Simulation summary

| Compound | Symmetry | Case | Functional | Calculated lowest direct bandgap [eV] | experimental value |
|---|---|---|---|---|---|
| GaAlSb2 | R3m | -4.5% uniaxial strain along [11-20], other dimensions held | DFT-PBEsol | 0.285 | - |
| yttrium scandium aluminum oxide (YScAl2O6) | P-3m1, trigonal | +2.4% biaxial strain in (10-10), no Poisson relaxation | DFT-r2SCAN | 4.641 | - |
| h-BN | P63/mmc, hexagonal | +1.12% shear deformation between [1-100] and [11-20] | PBE0@PBE | 5.555 | BN (hexagonal (layered), P63/mmc): smallest direct gap 6.42 eV (film, 300 K, photocurrent excitation spectroscopy) |
| CaCrO4 | I41/amd | - | DFT-PBE | 2.236 | - |
| Pb4SeTe3 | P4/mmm | - | revTPSS | 0.332 | - |
| Hf3Si3N8 | P-6, hexagonal | lattice parameters set to Ge3Si3N8 values | HSEsol | 2.164 | - |
| Li2GeS3 | Cc, monoclinic | +1.12% shear deformation between [001] and [010] | DFT-PBE | 2.383 | - |
| La2MoO6 | P-31m | - | WC | 1.743 | La2MoO6 (I-42m): band gap 3.65 eV (powder, absorption edge from reflection spectrum) |